HISS predicts that PbZn4SeTe4 [I4/mmm] has a volume per atom of 25 Å³ per atom.
rVV10 predicts that GaLaMg₂Pt [I4mm] has a volume per atom of 23 Å³ per atom.
PET-OMAD-S (machine-learned potential) predicts that BCu₃Mg [P6₃/mmc] has a volume per atom of 12 Å³ per atom.
DFT-HSE06 gives GeNiPd [P4/nmm] (+1.5% (110) biaxial strain) a volume per atom of 14 Å³ per atom.
PET-MAD-S 1.6 (machine-learned potential) predicts that BaCaTe₂ [R3̄m] has a volume per atom of 38 Å³ per atom.
PET-OMat-S (machine-learned potential) predicts that AsMg₂P₃ [C2] has a volume per atom of 23 Å³ per atom.
N12 predicts that Cu2HgSnS4 [I-42m] (+2% uniaxial strain along [110]) has a volume per atom of 21 Å³ per atom.
GFN1-xTB (tight binding) gives rock-salt AgCl [Fm3̄m] a volume per atom of 22 Å³ per atom. In experiments on AgCl (Fm-3m), the volume is 21.33 Å³/atom (diffraction).
DFT-HSE06 gives AgAsSr [P6̄m2] a volume per atom of 26 Å³ per atom. Experiment gives AgAsSr (P63/mmc) a volume of 24.55 Å³/atom (diffraction).
DFT-PBEsol gives In₂LiNbO₆ [R3] a volume per atom of 12 Å³ per atom.
vdW-DF3-opt2 gives H₂SSeY₂ [P3̄m1] a volume per atom of 16 Å³ per atom.
DFT-PBEsol gives Al₂BGaP₄ [R3m] (+2.4% (0001) biaxial strain) a volume per atom of 19 Å³ per atom.
DFT-HSE06 predicts that KN₃ [P4/mmm] has a volume per atom of 18 Å³ per atom. When KN3 (I4/mcm) is measured, the volume is 16.62 Å³/atom (diffraction).
GAM predicts that InAlTe2 [Cm] (remark: doubtful: it relaxed to a cell whose proportions differ from the given one's by over 8%) has a volume per atom of 39 Å³ per atom.
DFT-HSE06 predicts that Cr₄Ru [I4/m] (-2% (001) biaxial strain) has a volume per atom of 11 Å³ per atom.
DFT-r2SCAN predicts that B₄HfTi [P6/mmm] (1:1 superlattice) has a volume per atom of 9 Å³ per atom.
DFT-HSE06 gives CdHg₃Rh₂ [Cmmm] a volume per atom of 18 Å³ per atom.
PET-MAD-S 1.6 (machine-learned potential) gives MgPb₂SSe₂ [Cmc2₁] a volume per atom of 28 Å³ per atom.
DFT-PBEsol predicts that AlAs₄Ga₂In [Pmm2] (+0.8% (100) biaxial strain) has a volume per atom of 24 Å³ per atom.
GFN1-xTB (tight binding) gives S₅Se₃Zr₄ [Pm] (remark: doubtful: it relaxed to a cell whose proportions differ from the given one's by over 8%) a volume per atom of 23 Å³ per atom.
DFT-r2SCAN predicts that AlInSe₂ [P1̄] has a volume per atom of 28 Å³ per atom.
SevenNet-0 (machine-learned potential) gives Ni₄ScZn [F4̄3m] a volume per atom of 13 Å³ per atom.
DFT-r2SCAN predicts that Al₂Ir₂NiTa₃Zn [Amm2] has a volume per atom of 15 Å³ per atom.
r2SCAN+D3(BJ)-ATM predicts that ZnN6 [P21/c] (+2% biaxial strain in the (001) plane) has a volume per atom of 14 Å³ per atom.